Computed values

When ordered Ba0.5Sr0.5HfO3 in P4/mmm, no. 123 (under uniaxial strain of -2% in the [001] direction) is calculated with DFT-PBEsol (remark: doubtful), the harmonic mean of the directional hole effective masses is 1.209 mₑ.

When bcc vanadium is calculated with PET-OMat-S (machine-learned potential), the Hill shear modulus is 11.83 GPa, the Hill Young's modulus E_H is 34.66 GPa, the c11 is 236.1 GPa, the c12 is 130.8 GPa, the c44 is 1.16 GPa and the Poisson's ratio (Voigt–Reuss–Hill average) is 0.465. As measured, V (Im-3m) has a shear modulus of 47 GPa (300 K), a Young's modulus of 131 GPa (bcc, 298 K), a C11 of 229 GPa (single crystal, 300 K), a C12 of 119 GPa (single crystal, 300 K), a C44 of 43.76 GPa (single crystal, 300 K, adiabatic) and a Poisson's ratio of 0.37 (bcc).

When KLaSn2O6 in P4/mmm, no. 123 is calculated with MACE-MPA-0 (machine-learned potential), the bulk modulus is 148 GPa.

When hcp gold is calculated with EAM (force field), the Hill shear modulus is 28.47 GPa, the Hill Young's modulus E_H is 80.80 GPa, the c11 is 211.9 GPa, the c12 is 155.8 GPa, the c13 is 132.6 GPa and the c33 is 228.7 GPa. Measurements on Au (Fm-3m) find a Young's modulus of 77 GPa (293 K). Measurements on Au (cubic) find a shear modulus of 27.6 GPa (298 K, isotropic average).

We ran DFT-PBEsol on polar orthorhombic hafnia in Pca2_1, no. 29 and found that its average volume per atom is 10.9 Å³ per atom. When HfO2 (P21/c) is measured, the volume is 11.53 Å³/atom (diffraction).

When β-NiZn in Pm-3m, no. 221 (under uniaxial strain of -3.6% in the [001] direction) is calculated with DFT-PBE, the density ρ is 8.568 g/cm3, the average nearest-neighbor distance is 2.501 Å, the shortest Ni–neighbor distance in the first coordination shell is 2.501 Å and the distance from Ni to its farthest first-shell neighbor is 2.501 Å.

When Li8SiGeO8 in Amm2 (-1.6% uniaxial strain along [010]) is calculated with DFT-PBE, the electron band mass is 0.65 mₑ.

We ran r²SCAN+rVV10 on TaRuRhCo in Pmmm, no. 47 (under an applied pressure of 7.5 GPa) and found that its calculated E_gap is 0.00 eV.

When Sn2GeSiO8 in Cmm2 (+3% biaxial strain in the (010) plane, other dimensions held) is calculated with rigid-ion Morse (force field), the minimum optical phonon frequency ω_min at the Γ point (imaginary modes negative) is -73.37 cm-1.

We ran GFN1-xTB (tight binding) on α-gallium(III) oxide in R-3c, no. 167 (under uniaxial strain of -2.4% in the [11-20] direction) and found that its average volume per atom is 10.4 Å³ per atom. When unstrained Ga2O3 (C2/m) is measured, the volume is 10.44 Å³/atom (273 K, diffraction).

When LiCa2GaO4 in P4/mmm, no. 123 is calculated with MACE-MPA-0 (machine-learned potential), the bulk modulus is 99 GPa.

When SnSi2CGe2 in P3m1, no. 156 (+1% (0001) biaxial strain) is calculated with DFT-r2SCAN, the lattice parameter a is 3.838 Å, the c-axis lattice parameter is 9.308 Å, the density ρ is 4.645 g/cm3, the average nearest-neighbor distance is 2.202 Å, the shortest Ge–neighbor distance in the first coordination shell is 2.365 Å and the distance from Ge to its farthest first-shell neighbor is 2.646 Å.

We ran DFT-PBEsol on Pt3NiGe2Si2 in Pm, no. 6 (+2.4% strain along the [001] axis, no transverse cell relaxation) and found that its average nearest-neighbor distance is 2.413 Å, its shortest Si–neighbor distance in the first coordination shell is 2.357 Å and its distance from Si to its farthest first-shell neighbor is 2.863 Å.

When TaMoIr3Co3 in Amm2, no. 38 ((010) biaxial strain, ε_∥ = +1.5%, ε_⊥ = 0) is calculated with DFT-PBE, the DOS within ~0.2 eV of E_F is 0.753 states/eV per atom.

We ran DFT-PBE on chalcopyrite copper indium sulfide (+1% (001) biaxial strain) and found that its lattice parameter a is 5.636 Å, its c-axis lattice parameter is 11.09 Å, its density ρ is 4.571 g/cm3, its average nearest-neighbor distance is 2.386 Å, its shortest Cu–neighbor distance in the first coordination shell is 2.341 Å and its distance from Cu to its farthest first-shell neighbor is 2.341 Å. As measured, unstrained CuInS2 (chalcopyrite, I-42d) has a = 5.528, c = 11.08 Å (298 K). As measured, unstrained CuInS2 (roquesite, chalcopyrite type, I-42d) has a density of 4.74 g/cm³ (from X-ray cell).

When rhombohedral BTO in R3m, no. 160 is calculated with GW (G0W0 from PBE), the calculated minimum vertical band gap is 4.220 eV. Experiment gives BaTiO3 (tetragonal, P4mm) a smallest direct gap of 3.13 eV (single crystal, 298 K, from k^2 extrapolation, optical absorption edge).

When ZnNiTe2 in P-3m1 is calculated with DFT-PBE, the calculated E_gap is 0.00 eV.

We ran PET-OMat-S (machine-learned potential) on CoCu in P-6m2, no. 187 (+1.6% strain along the [11-20] axis, no transverse cell relaxation) and found that its energy difference ΔE with respect to the unstrained lattice is 2.357 meV atom⁻¹ and its stress along the uniaxial loading direction (positive for tension) is 4.003 GPa.

We ran SCAN on CoAg in Pm-3m, no. 221 and found that its magnetic moment per atom is 1.01 μB per atom.

When Nb2CAs MAX phase (-1.5% (0001) biaxial strain) is calculated with DFT-r2SCAN, the lattice parameter a is 3.294 Å, the c-axis lattice parameter is 12.03 Å, the density ρ is 8.012 g/cm3, the average nearest-neighbor distance is 2.329 Å, the shortest As–neighbor distance in the first coordination shell is 2.667 Å and the distance from As to its farthest first-shell neighbor is 2.667 Å. In the lab, unstrained Nb2CAs (MAX phase, P63/mmc) shows a = 3.31, c = 11.9 Å. In the lab, unstrained Nb2CAs (P63/mmc) shows a density of 8.05 g/cm³.

When alpha-quartz silica is calculated with BKS (force field), the average volume per atom is 12.7 Å³ per atom. In the lab, it shows a volume of 12.62 Å³/atom (diffraction).

We ran PBEsol+SOC on α-MoSi2 in I4/mmm (-0.8% uniaxial strain along [110]) and found that its DOS within ~0.2 eV of E_F is 0.090 states/eV per atom.

When SrMg2 in P6_3/mmc, no. 194 is calculated with MACE-MPA-0 (machine-learned potential) (remark: without LO-TO splitting), the highest Γ-point phonon frequency is 219 cm-1.

We ran DFT (LDA) on ordered Sn0.5Ge0.25Si0.25 in Pmm2, no. 25 (-1% (001) biaxial strain) and found that its lattice parameter a is 4.151 Å, its cell length b is 4.210 Å, its c-axis lattice parameter is 6.090 Å, its density ρ is 5.275 g/cm3, its average nearest-neighbor distance is 2.518 Å and its shortest Si–neighbor distance in the first coordination shell is 2.448 Å.